PBEsol predicts that Ti2MoNi (Fm-3m, No. 225) (cell parameters taken from Ti2MoAl) has a density of states N(E) averaged over approximately EF ± 0.2 eV of 0.591 states/eV per atom, a mean Fermi speed of 3.117 10⁵ m/s and a maximum atom-resolved spin moment of 0.000 μB.
LDA gives ZrAlGe (P-62m, No. 189) (remark: doubtful: it includes the strain energy of another functional's geometry) a formation enthalpy of -0.53 eV/atom.
PBEsol predicts that W3V (Fm-3m) has a density of states N(E) averaged over approximately EF ± 0.2 eV of 0.423 states/eV per atom, a mean Fermi speed of 7.374 10⁵ m/s, a direction-averaged ωp of 7.151 eV and a (ρλ)_avg over directions of 8.495 10⁻¹⁶ Ω m².
PBEsol predicts that In5GaAs2Sb4 (P3m1, No. 156) has a bulk modulus K of 46 GPa.
PBEsol predicts that TbCo2B2 (I4/mmm, No. 139) (remark: not the ground state) has a density of states N(E) averaged over approximately EF ± 0.2 eV of 1.179 states/eV per atom, a spin polarization P close to the Fermi level of -72.54 % and a maximum atom-resolved spin moment of 5.964 μB.
PBEsol gives HgPb2Cl4 (C2/m, No. 12) a relative permittivity εr (electronic contribution, averaged over directions) of 4.362 and a long-wavelength index of refraction (isotropic average) of 2.088.
Experiment gives LiZnGe (P-6m2) a volume of 16.49 Å³/atom (diffraction). PBEsol gives LiZnGe (F-43m, No. 216) a V/N of 15.9 A^3/atom.
PBEsol+U+SOC gives DyTi2Co2 (I4/mmm, No. 139) (+1.5% strain along the [100] axis, no transverse cell relaxation) a maximum atom-resolved spin moment of 4.929 μB.
HSE06 gives TiVGe (P4/nmm, No. 129) (remark: without LO-TO splitting) a highest phonon wavenumber at q = 0 (without LO–TO splitting) of 340 cm⁻¹.
PBEsol predicts that ordered Cd0.8Hg0.2S0.8Te0.2 (Imm2, No. 44) (-1% isotropic strain within the (001) plane) has a ΔE vs. the undeformed cell of 0.776 meV/atom and a direction-averaged in-plane stress σip (positive for tension) of -0.471 GPa.
EAM (force field) predicts that MoPt2Co (P4/mmm, No. 123) (remark: without LO-TO splitting) has a highest phonon wavenumber at q = 0 (without LO–TO splitting) of 224 cm⁻¹.
r2SCAN gives AlB2PAs2 (Imm2) (at 5 GPa) a maximum first-shell bond length around phosphorus of 1.958 angstrom and a volumetric strain of -3.837 %.
HSE06 gives CoNiIr4 (P4/mmm) a computed band gap Eg of 0.00 eV.
LDA predicts that IrCu2Al4 (Cmmm, No. 65) has a density of states N(E) averaged over approximately EF ± 0.2 eV of 0.234 states/eV per atom.
r2SCAN predicts that TiIr2Ga (Fm-3m, No. 225) has a computed band gap Eg of 0.00 eV.
HSE06+D3(BJ) predicts that MoVS2Se2 (P3m1, No. 156) (at 3 gigapascals) has a total magnetic moment per atom of 0.17 μB/atom.
PBEsol gives RbAg5 (P6/mmm) an elastic stiffness c44 of 30.44 GPa, a direction-averaged ωp of 5.202 eV, a basal-plane Drude plasma energy ħω_p of 4.682 eV, an intraband plasma frequency ωp (E ∥ c) of 6.110 eV, a (ρλ)_avg over directions of 17.88 10⁻¹⁶ Ω m² and a basal-plane ρλ of 21.15 10⁻¹⁶ Ω m².
rVV10 gives TaSe2 (P-6m2) (remark: without LO-TO splitting) a highest phonon wavenumber at q = 0 (without LO–TO splitting) of 251 cm⁻¹.
r2SCAN gives Cu2MnSnOSe3 (Cm, No. 8) a total magnetic moment per atom of 0.62 μB/atom.
HISS predicts that Y2GeS (R-3m, No. 166) has a computed band gap Eg of 0.00 eV.
PBEsol predicts that ordered Zr0.5Ti0.5CoCuIn (P-4m2, No. 115) has a bulk modulus K of 154 GPa.
rVV10 predicts that ordered MgS0.8Te0.2 (R3m, No. 160) (remark: doubtful: it includes the strain energy of another functional's geometry) has a formation enthalpy of -1.41 eV/atom.
PBEsol predicts that ordered Ca0.5Sr0.5S0.5Te0.5 (R3m, No. 160) has a θD^el of 284.7 K.
PBEsol predicts that YCuZn4 (R3m, No. 160) has a density of states N(E) averaged over approximately EF ± 0.2 eV of 0.491 states/eV per atom.